DFT results

At the r2SCAN+rVV10 level, Co$_3$Ir [P-6m2] shows a density of states within about 0.4 eV of the Fermi level of 0.871 states/eV per atom, a spin polarisation near the Fermi level of -45.35 % and a largest spin moment on one atom of 1.996 μB.
Experiment gives Al0.75Ga0.25N (alloy, wurtzite, P63mc) a band gap of 5.25 eV (film, 300 K, deep-UV photoluminescence). According to hybrid DFT (HSE06), GaAl$_3$N$_4$ [P3m1] (+1.5% axial strain along [0001] at fixed cross-section) has a computed band gap of 4.53 eV.
According to hybrid DFT (HSE06), ZnIn2S2Se2 [P1] has a longest distance from Se to its first shell of neighbours of 2.596 Å.
According to hybrid DFT (HSE06), CaAlAg$_4$ [F-43m] has a density of states within about 0.2 eV of the Fermi level of 0.450 states/eV per atom.
According to hybrid DFT (HSE06), Sc$_2$ZnSnO$_6$ [R3] has a computed band gap of 4.86 eV.
In the lab, unstrained YVO4 (I41/amd) shows a highest zone-centre phonon of 891 cm⁻¹ (powder, FT-Raman). At the DFT (PBEsol) level, YVO4 [I41/amd] (-4.5% biaxial strain in the (001) plane) (remark: without LO-TO splitting) shows a highest zone-center phonon of 964 cm-1.
At the DFT (PBEsol) level, LaAg$_3$Ga [I4mm] shows a bulk modulus of 82 GPa.
At the MS-B86bl level, ScZrRuPt [F-43m] shows a computed band gap of 0.00 eV.